[AM05] cubic Zn7Hf (space group Fm-3m): calculated Eg = 0.00 eV
[HSE06] monoclinic SnS3 (space group P21/m), at 1.5 GPa: onset of the high-absorption region (α ≥ 10/μm) = 1.236 eV, reflectance at 589 nm = 41.63 %, index of refraction at 589 nm = 3.532, 589 nm extinction coefficient = 1.915, index of refraction at 193 nm = 1.846, 193 nm extinction coefficient = 1.771
[GGA-PBEsol] half-Heusler SnNiHf (remark: doubtful): V/N = 18.3 Å³ per atom [measured: volume = 18.76 Å³/atom (diffraction)]
[PBEsol+DMFT] rhombohedral Fe9Hf2Sc (space group R-3m), -1.5% uniaxial strain along [0001]: largest screened d-shell local moment in the paramagnetic phase = 1.133 μ_B, max. d-shell μ_inst = 2.056 μ_B, quasiparticle mass enhancement = 2.216
[MVS] 1T-NbS2, +2% uniaxial strain along [11-20]: calculated Eg = 0.00 eV [measured: unstrained NbS2 (P63/mmc): band gap = 0 eV (a metal, no gap)]
[r²SCAN] monoclinic Cu4Ag3Rh (space group P2/m), +0.8% biaxial strain in the (001) plane: V/N = 14.2 Å³ per atom
[r²SCAN+D3(BJ)-ATM] C4O2S4 (space group P21/c), at 1 GPa: electron effective mass m* = 2.68 m0
[r²SCAN] hexagonal Ti2MgB6 (space group P6/mmm): crystal density = 3.881 g/cm^3, ⟨dNN⟩ = 1.956 angstrom, lattice parameter a = 5.276 angstrom, unit cell dimension c = 3.282 angstrom, mean distance d_avg of the 12 nearest atoms from the Ti site = 2.400 angstrom
[PET-OMat-S (machine-learned potential)] tetragonal Au2GdGe2 (space group I4/mmm): lowest optical phonon frequency at Γ (imaginary shown as negative) = -33.18 cm-1
[r²SCAN] monoclinic Ni2Mg2Si3 (space group C2/m), +1% uniaxial strain along [100]: V/N = 14.0 Å³ per atom
[QSGW] trigonal PbGaIO6 (space group P312): calculated Eg = 4.74 eV
[r²SCAN+rVV10] orthorhombic PdIrCa (space group Imma): ΔHf = -0.56 eV/atom
[r²SCAN] monoclinic GaSr2SiAs (space group P21/m): ΔHf = -0.76 eV/atom
[GGA-PBEsol] NaCl-type UAs: near-Fermi-level density of states (DOS, window half-width ≈ 0.2 eV) = 2.972 states/eV per atom, mean Fermi velocity ⟨vF⟩ = 1.223 10⁵ m/s, DOS spin polarization near EF = 71.11 %, Hill shear modulus = 36.74 GPa, Young's modulus (Voigt–Reuss–Hill average) = 98.04 GPa, largest single-site spin moment (m_max) = 1.843 μ_B [measured: ordered moment = 2.2 μB (NaCl type, for U, low-temperature f1A magnetic phase, neutron diffraction)]
[r²SCAN] monoclinic CrNb4TaC3 (space group Cm): ΔHf = -0.47 eV/atom
[rVV10] monoclinic Sb2AsS2 (space group C2/m), +1.5% biaxial strain in the (001) plane: V/N = 26.1 Å³ per atom [measured: unstrained Sb2AsS2 (C2/m): volume = 24.04 Å³/atom (diffraction)]
[r²SCAN+rVV10] tetragonal HgKPS4 (space group I-4) (remark: doubtful: it relaxed to a cell whose proportions differ from the given one's by over 8%): calculated lowest direct band-gap energy E_dir = 2.806 eV
[PET-MAD-S 1.6 (machine-learned potential)] tetragonal Nb2GeAs3 (space group P-4m2): elastic constant C44 = 57.54 GPa, Poisson's ratio νH in the Hill approximation = 0.256, longitudinal wave velocity of the polycrystalline aggregate = 5.079 km s⁻¹, polycrystalline transverse sound velocity = 2.910 km s⁻¹, Debye temperature from elastic constants = 371.6 K
[GLLB-SC] cubic BiInCs2I6 (space group Fm-3m), +3% biaxial strain in the (111) plane: calculated Eg = 1.38 eV
[r²SCAN] Zn4GaAlO7 (space group P63/mmc): ΔHf = -2.05 eV/atom
[WC] monoclinic Ag2Mn2AsS6 (space group C2/c) (remark: doubtful: the cells may differ in a second way, such as a distortion that only some of them made, so their differences needn't come from the stated change): net spin moment = 0.42 μB per atom
[r²SCAN] tetragonal Ag2PdPtFe6 (space group P4mm): ΔHf = 0.07 eV/atom
[SG4] monoclinic Ag5Sc (space group C2/m), +2% biaxial strain in the (010) plane, other dimensions held: calculated Eg = 0.00 eV
[GGA-PBEsol] rhombohedral Ga2B2N3P (space group R3m): reciprocal of the direction-averaged inverse hole effective mass = 0.394 m0
[r²SCAN] VCu2 (space group Immm): K0 = 184 GPa
[HSE06] triclinic Cu2PbSr3O6 (space group P1), C2 order (remark: doubtful): largest single-site spin moment (m_max) = 0.387 μ_B
[GGA-PBEsol] FeTi2Ga2 (space group P4/mbm): lattice parameter a = 6.353 angstrom, unit cell dimension c = 3.609 angstrom, crystal density = 6.634 g/cm^3, ⟨dNN⟩ = 2.478 angstrom, minimum first-shell distance around Ga = 2.455 angstrom, maximum first-shell Ga–neighbour separation r_max = 2.662 angstrom
[AM05] tetragonal Co2NiNb (space group P4/mmm): calculated Eg = 0.00 eV
[r²SCAN+SOC] tetragonal CdK2SiTe4 (space group I-42m), I-42m order with 33% unlike pairs (remark: doubtful: it includes the strain energy of another functional's geometry): total energy minus that of the I-42m configuration in which 100% of pairs are unlike = 80.11 meV atom⁻¹
[PET-OMat-S (machine-learned potential)] tetragonal Cu2Mg2Sr (space group I4/mmm): K0 = 41 GPa
[HSE06] cubic AlNiMnNb (space group F-43m) (remark: doubtful: a missing or small moment may come from starting with too little spin, or none): elastic constant C44 = 134.4 GPa
[optB88-vdW] trigonal Zn2TlKP2 (space group P-3m1): reciprocal of the direction-averaged inverse hole effective mass = 0.181 m0